First-principles data

At the DFT (PBEsol) level, In2Si2O7 (space group C2/m) shows a lattice constant a of 6.634 Å, a lattice constant b of 8.659 Å, a lattice constant c of 4.731 Å, a density of 4.982 g/cm³, a mean distance to the nearest neighbour of 1.724 Å and a β of the conventional cell of 102.6 °. Measurements on it find a = 6.626, b = 8.604, c = 4.707 Å (single crystal, 300 K, single-crystal X-ray diffraction, on the paper's own axes) and a density of 5112 kg/m³.
At the DFT (PBEsol) level, L12 TiPt3 (space group Pm-3m, #221) shows a lattice constant a of 3.898 Å. As measured, it has a = 3.89 Å (L1_2).
According to DFT (PBEsol), O at the N position (ON) in GaN (space group I-4m2, #119) (-2.4% (001) epitaxial strain, dopant fraction 1/16) has a lattice constant a of 3.103 Å, a lattice constant c of 4.652 Å, a mean distance from the doped site to its 4 nearest neighbours of 2.004 Å and a change in volume per atom of 0.842 %.
At the DFT (PBEsol) level, Li at the Pb position (LiPb) in galena (PbS) (1-in-16 replacement) shows a lattice constant a of 5.854 Å, a mean distance from the doped site to its 6 nearest neighbours of 2.851 Å and a change in volume per atom of -2.428 %.
At the DFT (PBEsol) level, Ni at the Ti position (NiTi) in Sr3HfTi2O9 (space group Cmmm, #65) (1-in-4 replacement) shows a lattice constant a of 5.550 Å, a lattice constant b of 16.65 Å, a lattice constant c of 3.969 Å, a mean distance from the doped site to its 6 nearest neighbours of 1.901 Å and a change in volume per atom of -2.048 %.
At the DFT (PBEsol) level, Ge at the Si position (GeSi) (site 2 of 2) in HfZrSi2O8 (space group I-4m2, #119) (1-in-6 replacement) shows a lattice constant a of 6.625 Å, a lattice constant c of 6.035 Å and a change in volume per atom of 1.344 %.
At the r2SCAN meta-GGA level, Cd at the Al position (CdAl) (next to 8 Al, 3 Mo and 1 Ti) in TiMoAl6 (space group C2/m, #12) (1-in-18 replacement) shows a lattice constant a of 9.326 Å, a lattice constant b of 3.785 Å, a lattice constant c of 7.640 Å, a mean distance from the doped site to its 12 nearest neighbours of 2.830 Å and a change in volume per atom of 1.562 %.
According to DFT (PBEsol), Zn4S3Se (space group Pmm2) has a lattice constant a of 3.836 Å, a lattice constant b of 7.677 Å and a lattice constant c of 5.422 Å.
At the DFT (PBE) level, B at the C position (BC) (site 2 of 2) in 4H-SiC (-1% (0001) epitaxial strain, dopant fraction 1/16) shows a lattice constant a of 3.063 Å, a lattice constant c of 10.24 Å, a mean distance from the doped site to its 4 nearest neighbours of 1.940 Å and a change in volume per atom of 0.905 %.
At the DFT (PBE) level, HfSnO4 (space group P2/c, #13) shows a lattice constant a of 5.691 Å, a lattice constant b of 5.689 Å, a lattice constant c of 6.025 Å, a density of 7.007 g/cm³, a mean distance to the nearest neighbour of 2.069 Å and a β of the conventional cell of 118.6 °.
At the DFT (PBE) level, Ni (space group I4/mmm, #139) (with +1.5% equibiaxial strain applied parallel to (001)) shows a lattice constant a of 2.525 Å and a lattice constant c of 3.460 Å.
According to DFT (PBEsol), Be at the Al position (BeAl) in Ga3AlSb2As2 (space group P-4m2, #115) (1-in-4 replacement) has a lattice constant a of 4.146 Å, a lattice constant c of 11.79 Å, a mean distance from the doped site to its 4 nearest neighbours of 2.420 Å and a change in volume per atom of -1.991 %.
According to DFT (PBEsol), HfSn2GeO8 (space group Immm) has a lattice constant a of 6.276 Å, a lattice constant b of 6.634 Å and a lattice constant c of 6.682 Å.
According to DFT (PBEsol), Bi at the Pb position (BiPb) in rock-salt PbTe (space group Fm-3m, #225) (1-in-16 replacement) has a lattice constant a of 6.441 Å, a mean distance from the doped site to its 6 nearest neighbours of 3.172 Å and a change in volume per atom of -0.203 %.
According to DFT (PBE), ZnLa2TiO6 (space group R-3, #148) has a lattice constant a of 5.676 Å and a lattice constant c of 13.55 Å.
At the DFT (PBE) level, delafossite PdCoO2 (space group R-3m, #166) shows a lattice constant a of 2.862 Å and a lattice constant c of 17.84 Å. Experimentally, it has a = 2.83, c = 17.73 Å (3R delafossite, 300 K).
At the DFT (PBE) level, GaAlN2 (space group P3m1, #156) shows a lattice constant a of 3.174 Å and a lattice constant c of 5.146 Å.
According to DFT (PBEsol), Nb4VS8 (space group P63/mmc) has a lattice constant a of 6.583 Å and a lattice constant c of 11.99 Å.
At the DFT (PBE) level, HfZr2TiO8 (space group I-42m, #121) shows a lattice constant a of 5.064 Å and a lattice constant c of 10.53 Å.
At the DFT (PBEsol) level, KSr2AsI2 (space group P-6m2, #187) shows a lattice constant a of 4.495 Å, a lattice constant c of 12.70 Å, a density of 4.060 g/cm³, a mean distance to the nearest neighbour of 3.281 Å and a shortest distance between two atoms of 3.100 Å.
At the DFT (PBEsol) level, Ta2TiC3 (space group I4/mmm, #139) shows a lattice constant a of 3.115 Å and a lattice constant c of 13.18 Å.
According to PBE+D3(BJ), As at the Se position (AsSe) (site 2 of 2) in In4TeSe2S (space group P3m1, #156) (1-in-8 replacement) has a lattice constant a of 4.089 Å, a lattice constant c of 16.66 Å, a mean distance from the doped site to its 3 nearest neighbours of 2.611 Å and a change in volume per atom of -0.486 %.
At the DFT (PBE) level, B6N3As2P (space group P31m, #157) shows a lattice constant a of 5.148 Å, a lattice constant c of 4.979 Å, a density of 4.180 g/cm³, a mean distance to the nearest neighbour of 1.721 Å and a shortest distance between two atoms of 1.591 Å.
At the r2SCAN meta-GGA level, B3 MgSe shows a lattice constant a of 5.939 Å, a density of 3.275 g/cm³, a mean distance to the nearest neighbour of 2.572 Å and a shortest distance between two atoms of 2.572 Å. Experiment gives MgSe (phase not stated) a density of 4.21 g/cm³.
According to PBE+D3(BJ), ZrGeS3Se (space group P3m1, #156) has a lattice constant a of 3.548 Å and a lattice constant c of 11.68 Å.
According to DFT (PBE), Sn2CGe (space group P-4m2, #115) has a lattice constant a of 3.963 Å and a lattice constant c of 5.756 Å.
At the DFT (PBE) level, GdYSb2 (space group R-3m, #166) shows a lattice constant a of 4.412 Å, a lattice constant c of 21.61 Å, a density of 6.697 g/cm³, a mean distance to the nearest neighbour of 3.115 Å and a shortest distance between two atoms of 3.110 Å.
According to DFT (PBEsol), Cu substituting for Ni (next to 4 Fe, 2 Ni, 3 Pd and 3 Pt) in Fe3Pt2Pd3Ni4 (space group P2/m) (25% Cu) has a lattice constant a of 5.263 Å, a lattice constant b of 3.688 Å, a lattice constant c of 8.259 Å, a mean distance from the doped site to its 12 nearest neighbours of 2.625 Å and a change in volume per atom of 0.606 %.
At the r2SCAN meta-GGA level, Si at the Sn position (SiSn) (site 2 of 2) in ZrSn3O8 (space group Immm, #71) (1-in-6 replacement) shows a lattice constant a of 6.323 Å, a lattice constant b of 6.675 Å, a lattice constant c of 6.708 Å, a mean distance from the doped site to its 6 nearest neighbours of 1.866 Å and a change in volume per atom of -4.595 %.
According to r2SCAN meta-GGA, Ga2PAs (space group Pm, #6) has a lattice constant a of 6.810 Å, a lattice constant b of 3.931 Å and a lattice constant c of 9.617 Å.
According to r2SCAN meta-GGA, Fe substituting for Co (site 2 of 7) in Rh3Co7 (space group P3m1) (4.76% Fe) has a lattice constant a of 2.588 Å, a lattice constant c of 20.54 Å, a mean distance from the doped site to its 12 nearest neighbours of 2.538 Å and a change in volume per atom of 0.230 %.
According to DFT (PBEsol), half-Heusler ZrCoBi has a lattice constant a of 6.140 Å. Experimentally, it has a = 6.174 Å (polycrystal, X-ray diffraction).